| Formula | Symmetry | System | Method | Remark | Result | measured |
|---|---|---|---|---|---|---|
| tetragonal hafnium rhodium indium silicide HfRh4In2Si | P4/mmm, #123 | - | HSEsol+SOC | - | volume 15.2 Å³/atom | - |
| rhombohedral LuBiC3N6 | R3, #146 | - | PBEsol | - | mean electron mass 1.16 m_e | - |
| orthorhombic tungsten manganese boride WMn2B4 | Immm, #71 | - | LDA | - | net moment 0.46 μB/atom | - |
| GeZrTi2O8 | P422 | - | HSE06 | - | computed smallest direct gap 1.902 eV | - |
| vacancy-ordered double perovskite rubidium hexachlorostannate(IV) | Fm-3m, #225 | - | HSE03 | - | computed band gap 3.61 eV | optical gap 4.42 eV (powder, diffuse reflectance) |
| Ta3CoAu2Zn6 | Cmmm | - | r²SCAN | not the ground state | longitudinal speed of sound in a polycrystal 4.312 km/s; transverse speed of sound in a polycrystal 2.213 km/s; elastic Debye temperature 298.2 K | - |
| tetragonal intermetallic Pd2CuSn | P4/mmm, #123 | - | PBEsol | - | lowest optical phonon at the zone centre (negative if imaginary) 89.87 cm⁻¹ | - |
| rhombohedral barium strontium ruthenium sulfide Ba2SrRuS6 | R-3, #148 | - | MACE-MPA-0 (machine-learned potential) | - | energy of formation -1.12 eV/atom | - |
| cubic methane | I-43m, #217 | - | LDA | - | computed band gap 7.63 eV | - |
| orthorhombic LaTaN2O | Fmmm, #69 | +1.5% biaxial strain parallel to (001) | HSE06 | - | computed band gap 1.50 eV | unstrained LaTaN2O (perovskite): optical gap 2.0 eV (powder, 298 K, diffuse reflectance onset) |
| orthorhombic ordered LaGe0.25Si0.75 | Pmm2, #25 | -1.5% biaxial strain parallel to (001) | r²SCAN | - | lattice constant a 3.965 Å; lattice constant b 4.542 Å; lattice constant c 11.39 Å; density 5.767 g/cm³; mean distance to the nearest neighbour 2.828 Å; shortest distance from La to its first shell of neighbours 3.122 Å | - |
| tetragonal ordered Cd0.5Zn0.5GeAs2 | I-4, #82 | -0.8% uniaxial deformation along [001] | PBEsol | - | volume 23.7 Å³/atom | - |
| Mn4Pd4Ni | I4/mmm | - | MACE-MPA-0 (machine-learned potential) | without LO-TO splitting | top optical phonon 210 cm-1 | - |
| trigonal gold nickel indium antimonide AuNi2InSb | P3m1, #156 | - | r²SCAN+rVV10 | - | density of states within about 0.2 eV of the Fermi level 0.380 states/eV per atom | - |
| tetragonal intermetallic VRh8 | I4/mmm, #139 | external pressure of 9 GPa | LDA | - | density of states within about 0.2 eV of the Fermi level 1.058 states/eV per atom | - |
| rhombohedral Te3As4 | R-3m, #166 | +3% [0001] uniaxial strain, lateral dimensions fixed | BEEF-vdW | doubtful: the k-mesh, or the interpolation on it, may be too coarse | density of states within about 0.4 eV of the Fermi level 0.188 states/eV per atom | - |
| trigonal hafnium zirconium niobium sulfide Hf2ZrNbS8 | P3m1, #156 | external pressure of 8 GPa | HSE06+D3(BJ) | - | density of states within about 0.4 eV of the Fermi level 0.166 states/eV per atom | - |
| tetragonal intermetallic V3Al | P4/mmm, #123 | - | HSE06 | - | density of states within about 0.2 eV of the Fermi level 0.476 states/eV per atom; mean Fermi velocity 4.329 10⁵ m/s | - |
| rhombohedral manganese(II) hexafluorotitanate | R-3, #148 | - | MACE-MPA-0 (machine-learned potential) | - | elastic constant C44 18.26 GPa; Poisson's ratio (Hill average) 0.265; longitudinal speed of sound in a polycrystal 4.476 km/s; transverse speed of sound in a polycrystal 2.531 km/s; elastic Debye temperature 330.9 K | - |
| SrZrO3 | Pnma | +2.4% uniaxial strain along [100] | CAM-B3LYP | - | volume 14.0 Å³/atom | unstrained SrZrO3 (Pnma): volume 13.79 Å³/atom (diffraction) |
| ZnTe | P6422 | - | SG4 | - | mean electron mass 0.06 m_e | ZnTe (F-43m): electron mass 0.13 m_e |
| rhombohedral calcium aluminum arsenide CaAl2As2 | R-3m, #166 | shear strain of +1.8% between the [1-100] and [11-20] directions | PBEsol | - | energy relative to the unstrained cell 1.108 meV/atom; shear stress 0.859 GPa | - |
| hexagonal silicon(IV) sulfide | P6_3/mmc, #194 | - | r²SCAN+D3(BJ) | - | energy relative to the P6322 structure 273.1 meV/atom | - |
| Cu2SnTe3 | Imm2 | +0.5% biaxial strain in the (010) plane | SevenNet-l3i5 (machine-learned potential) | - | volume 29.5 Å³/atom | - |
| trigonal Ta2CrGe3C6 | P3m1, #156 | - | HISS | - | net moment 0.23 μB/atom | - |
| triclinic CsGeTaS5 | P-1, #2 | +3.6% equibiaxial strain in (001), other strain components zero | HSE06 | - | computed band gap 2.03 eV | unstrained CsGeTaS5 (triclinic): band gap 1.99 eV |
| orthorhombic cobalt palladium boride CoPdB2 | Pmc2_1, #26 | using the CoNiB2 cell parameters | HSEsol | - | density of states within about 0.2 eV of the Fermi level 0.343 states/eV per atom | - |
| tetragonal intermetallic Cu4NiCd | P4/mmm, #123 | using the Pt4NiCd cell parameters | r²SCAN | - | density of states within about 0.2 eV of the Fermi level 0.421 states/eV per atom | - |
| hexagonal Y3IrCuNiAl3 | P-62m, #189 | - | SOGGA | - | computed band gap 0.00 eV | - |
| monoclinic intermetallic Hf5Au | C2/m, #12 | using the Nb5Au cell parameters | PBEsol | - | density of states within about 0.2 eV of the Fermi level 1.074 states/eV per atom | - |
| monoclinic ordered In2Al0.5Ga2.5As4Bi | C2, #5 | shear strain of +0.75% between the [010] and [100] directions | PBEsol | - | energy relative to the unstrained cell 0.171 meV/atom; shear stress 0.280 GPa | - |
| trigonal intermetallic Y2Pt3PdGa2 | P3m1, #156 | - | PET-OMAD-S (machine-learned potential) | - | bulk modulus 127 GPa | - |